Computed values

Formula, Space group, System, expt., Functional, Remark, Result
KBiNb2O6, "P4/mmm, #123", at 2.5 GPa, -, DFT (PBE), -, lattice constant a 4.018 Å; lattice constant c 8.119 Å; density 6.713 g/cm³; mean distance to the nearest neighbour 2.174 Å; shortest distance from Bi to its first shell of neighbours 2.836 Å; longest distance from Bi to its first shell of neighbours 2.841 Å
GaAl2P3, P3m1, -0.8% biaxial strain in the (0001) plane, -, PET-OMat-S+D3(BJ) (machine-learned potential), -, "energy relative to the unstrained cell 1.601 meV/atom; mean in-plane stress, positive in tension -1.583 GPa"
potassium peroxide, "P-62m, #189", -, -, RPBE, -, calculated smallest direct gap 2.541 eV
Bi2OSeCl2, "P-4m2, #115", -, -, DFT (PBEsol), -, calculated band gap 0.8 eV
sodium iron trifluoride, "Cmcm, #63", spins alternating (001) planes, -, PBE+U, -, calculated smallest direct gap 3.307 eV
Ba3ZrTi2O9, Pmm2, -, -, DFT (r2SCAN), -, electron effective mass 0.82 m_e
tungsten trisulfide, "P4/mbm, #127", -, -, DFT (PBEsol), -, formation energy -0.2 eV/atom
H4MnO2BrCl, "Cm, #8", +1% uniaxial strain along [010], -, hybrid DFT (HSE06), -, calculated band gap 4.6 eV
aluminum antimonide, -, -, electronic permittivity = 9.88 (cubic), DFT (PBEsol), -, mean electronic relative permittivity 12.01
YNbSe2Te2, P-6m2, -, -, r2SCAN+D3(BJ), -, calculated band gap 0.0 eV
SiGe, "P-3m1, #164", -, -, DFT (PBE), -, elastic constant C44 43.65 GPa
CuZn5O6, "P3m1, #156", +1.5% shear strain between [11-20] and [0001], -, SevenNet-0 (machine-learned potential), -, energy relative to the unstrained cell 0.256 meV/atom; shear stress 0.446 GPa
TaNb3As2P2, "Cm, #8", -1.6% uniaxial strain along [010], -, PW91, -, calculated band gap 0.0 eV
alpha-silicon nitride, -, +1.6% biaxial strain in the (10-10) plane, -, RPBE, doubtful, hole mass (harmonic mean over directions) 1.465 m_e
ScInGa2O6, R3, -, -, DFT (PBE), -, lowest optical phonon at the zone centre (negative if imaginary) 133.1 cm⁻¹; mean electronic relative permittivity 4.710; long-wavelength refractive index (mean over directions) 2.170; birefringence (extraordinary less ordinary index) -0.068
AlCNi3, Pm-3m, -, -, DFT-LDA, -, density of states within about 0.2 eV of the Fermi level 0.392 states/eV per atom
YVAs2, P4/mmm, -1.5% biaxial strain in the (001) plane, -, DFT (PBEsol), -, volume 20 Å³/atom
SnSi3, "P-4m2, #115", -, -, PET-OMat-S (machine-learned potential), -, volume 24 Å³/atom
CuCd4As3, "P-6m2, #187", -, -, MACE-MPA-0 (machine-learned potential), doubtful: it relaxed to a cell whose proportions differ from the given one's by over 8%, formation energy 0.1 eV/atom
simple cubic germanium, -, -, "Ge (Fd-3m): volume = 22.64 Å³/atom (298 K, diffraction)", DFT (PBE), -, volume 20 Å³/atom
TiOHCl, "Pmm2, #25", -0.8% biaxial strain in the (001) plane, -, DFT-LDA, -, magnetic moment 0.1 μB/atom
In2AlGaO6, "R3, #146", -, -, HSE06@PBE, -, calculated band gap 3.4 eV
EuPbS2, "R-3m, #166", -1.5% biaxial strain in the (0001) plane, -, DFT (PBE), -, calculated band gap 0.0 eV
CuGaSeTe, "Cm, #8", -, -, DFT (PBEsol), -, formation energy -0.2 eV/atom
LiAuPbN2, P-4m2, on the lattice of LiAgPbN2, -, DFT (PBEsol), -, mean distance to the nearest neighbour 2.270 Å; mean distance from the Au site to its 6 nearest neighbours 2.390 Å
TaNbHf3Mn, "R3m, #160", -, -, DFT (PBE), -, formation energy 0.1 eV/atom
cubic LaAlO3, Pm-3m, -1.5% biaxial strain in the (001) plane, -, PET-MAD-S 1.6 (machine-learned potential), -, "energy relative to the unstrained cell 6.030 meV/atom; mean in-plane stress, positive in tension -6.187 GPa"
ZrTi2VO8, "Cm, #8", -, -, DFT (PBEsol), -, largest spin moment on one atom 0.893 μB
W4S3Se5, Cm, Cm order with 45% unlike pairs, -, PET-OMat-S (machine-learned potential), doubtful: it includes the strain energy of another functional's geometry, formation energy -0.6 eV/atom
Pb3Ti2S7, "I4/mmm, #139", on the lattice of Pb3Zr2S7, -, DFT (PBEsol), -, density of states within about 0.4 eV of the Fermi level 0.234 states/eV per atom
NaLaZr2O6, "Imm2, #44", -, -, DFT (PBE), -, longest distance from La to its first shell of neighbours 2.468 Å
rock-salt zirconium nitride, "Fm-3m, #225", -1% uniaxial strain along [110], -, PET-OMAD-S (machine-learned potential), -, "energy relative to the unstrained cell 1.114 meV/atom; uniaxial stress, positive in tension -3.015 GPa"